Computed values

| compound | space group | case | method | remark | result | measured |
|---|---|---|---|---|---|---|
| Cu2HfSe3 | P2_1/m | - | vdW-DF-C09 | doubtful: it includes the strain energy of another functional's geometry | formation enthalpy -0.65 eV/atom | - |
| MgCd3S3Se | Pm | P at the S position (site 3 of 3), 1 in 12 | r²SCAN+rVV10 | - | substitution energy E_sub 3.02 eV | - |
| Y2ScInN4 | Pmm2 | neutral vacancy on the Y sublattice (site 2 of 2), 32-atom cell | r²SCAN | - | mean outward relaxation of the nearest neighbours around the defect 0.141 angstrom; maximum host-atom displacement Δr_max 0.170 angstrom | - |
| V6RhPd | Pm-3 | neutral Rh vacancy, 32-atom cell | HISS | - | average DOS within approximately ±0.4 eV of the Fermi level 0.745 states/eV per atom | - |
| CuNbO3 | R-3 | - | HSE06 | - | cell volume per atom 11.8 Å³/atom | CuNbO3 (C2/m): volume 13.54 Å³/atom (diffraction) |
| LaPtAs | P-6m2 | - | r²SCAN | - | average DOS within approximately ±0.4 eV of the Fermi level 0.325 states/eV per atom | - |
| ScHfP2 | I41/amd | - | r²SCAN+SOC | - | average DOS within approximately ±0.4 eV of the Fermi level 0.310 states/eV per atom | - |
| Sm2CN2O2 | P-3m1 | - | HSE12s | - | maximum site-projected spin moment 4.890 μB | - |
| La2Ir2Cu | C2/m | - | r²SCAN | - | unit cell dimension a 9.555 angstrom; unit-cell parameter b 5.817 angstrom; lattice parameter c 4.312 angstrom | - |
| (10-10) CaMgAl surface | P-62m | 13.5 Å film | MACE-MPA-0 (machine-learned potential) | - | specific surface energy 0.81 J/m2 | - |
| BaHfAs2O8 | P-3 | - | MACE-MPA-0 (machine-learned potential) | - | stiffness matrix element C44 19.60 GPa; ν (Hill average) 0.266 | - |
| SnTe3 | P4/nmm | (100) surface, 8.8 Å film | r²SCAN | - | electron work function 4.54 eV | - |
| W2Se3Te | P2/m | 2D slab, 1 layer | r²SCAN+D3(BJ) | - | effective mass of electrons 0.38 m₀ | - |
| (10-10) Ag5Se surface | P-62m | 4.4 Å film | HISS | - | average DOS within approximately ±0.2 eV of the Fermi level 0.347 states/eV per atom | - |
| Sr2Pd5AuGa2 | P4mm | - | r²SCAN | - | R at 589 nm 61.91 %; real refractive index (589 nm) 2.187; extinction coefficient at 589 nm 3.579; real refractive index (193 nm) 1.078; extinction coefficient at 193 nm 1.139 | - |
| vacancy-ordered double perovskite Cs2TeBr6 | - | Cl at the Br position, 1 in 24 | DD-r²SCANH | - | theoretical largest spacing between adjacent energy levels near the Fermi level 3.843 eV; theoretical E_gap (HOMO-LUMO) 3.843 eV | undoped Cs2TeBr6 (Fm-3m): optical gap 2.2 eV (optical) |